[DFT (LDA)] Sc4InGaN2 (space group #187), Se on the N site (SeN), sublattice concentration 1/8 (remark: doubtful: it includes the strain energy of another functional's geometry): substitution energy E_sub = 2.89 eV
[DFT-HSE06] CaGa4O7 (space group C2/c), P substituting for O (site 1 of 4), 1 in 14 (remark: doubtful: the k-mesh, or the interpolation on it, may be too coarse): theoretical largest gap near EF = 0.956 eV, total spin magnetic moment of the cell = 0.000 Bohr magnetons, max. atomic spin moment ms = 0.000 Bohr magnetons
[HSE06+D3(BJ)] CuSiO3 (space group #51), Cl on the O site (ClO) (2-fold site), sublattice concentration 1/18 (remark: not the ground state): theoretical largest gap near EF = 2.993 eV, theoretical energy gap between occupied and unoccupied states = 0.057 eV, total spin magnetic moment of the cell = 5 Bohr magnetons, max. atomic spin moment ms = 0.756 Bohr magnetons [observed: undoped CuSiO3 (dehydrated dioptase, R-3): band gap 3.52 eV (powder, 300 K, UV-VIS reflectance)]
[PET-OMAD-S (machine-learned potential)] Zr4RuRh (space group P4/mmm): bulk modulus K = 132 GPa
[HISS] TeAsCl (space group #186), 2D form, 2L (remark: doubtful): E_vac − E_VBM = 7.91 eV
[rVV10] PbCdBr2I2 (space group #12), 2D form, 3L: cleaving energy = 0.26 J/m2
[DFT (LDA)] GeSb4Se7 (space group #164), Br on the Se site (BrSe) (site 3 of 4), sublattice concentration 1/28: theoretical energy gap between occupied and unoccupied states = 0.000 eV
[r²SCAN+SOC] ZrInTe (space group #129), P on the Te site (PTe), sublattice concentration 1/8: density of states within about 0.4 eV of the Fermi energy = 0.495 states/eV per atom
[DFT-HSE06] Ni4AuZn3 (space group Pmma): density of states within about 0.4 eV of the Fermi energy = 0.326 states/eV per atom
[DFT-r2SCAN] B2 ScZn, (110)-oriented surface, 7.0 Å thick: density of states within about 0.2 eV of the Fermi energy = 0.945 states/eV per atom
[DFT-HSE06] HfTiN2 (space group #166), (11-20)-oriented surface, 6.2 Å thick: theoretical band-gap energy = 0.00 eV
[HISS] BaAgSF (space group #129), (100)-oriented surface, 16.8 Å thick: theoretical band-gap energy = 2.78 eV
[DFT-r2SCAN] Ag2Al2SO3 (space group #5): conduction-band effective mass = 0.30 m_e
[DFT-r2SCAN] RaN2 (space group C2/c), (010) surface, 6.7 Å film: theoretical band-gap energy = 0.00 eV
[DFT-HSE06] Cs2KRbHg2Te2 (space group P4222): cell volume per atom = 43.1 A^3/atom
[DFT-HSE06] Ti5Se4 (space group #87), (110)-oriented surface, 20.3 Å thick: WF = 3.57 eV
[DFT-HSE06] CsC2O2 (space group #12), neutral vacant O site (VO), 40-atom supercell, referenced to the pure elements (remark: doubtful: it relaxed to a cell whose proportions differ from the given one's by over 8%): formation energy E_f = 4.30 eV
[r²SCAN+D3(BJ)] ZnBi2F8 (space group #12), (010)-oriented surface, 7.3 Å thick: E_vac − E_VBM = 7.80 eV
[DFT-PBEsol] SnGeO4 (space group C2/m), (001) surface, 7.4 Å film: E_vac − E_VBM = 8.23 eV
[DFT-PBEsol] Ca2PtPd (space group Fm-3m), (110) surface, 4.9 Å film: density of states within about 0.2 eV of the Fermi energy = 0.420 states/eV per atom
[DFT-PBEsol] Ba2PdCuAl6 (space group #166), neutral vacant Cu site (VCu), 40-atom supercell, referenced to the pure elements: formation energy E_f = 1.60 eV
[DFT-r2SCAN] Au4In3SnSb4 (space group #8), Ge on the In site (GeIn) (next to 4 Au, 3 Sb and 3 Sn), sublattice concentration 1/9: substitution energy E_sub = 0.88 eV
[r²SCAN+rVV10] Ta (space group Im-3m), Cr substituting for Ta, 1 in 32: substitution energy E_sub = 0.59 eV
[DFT (LDA)] NbMo2CrC2 (space group #156) (remark: doubtful: the average over energy may be far from the value at the Fermi level itself, and can even change the other way): density of states within about 0.4 eV of the Fermi energy = 0.600 states/eV per atom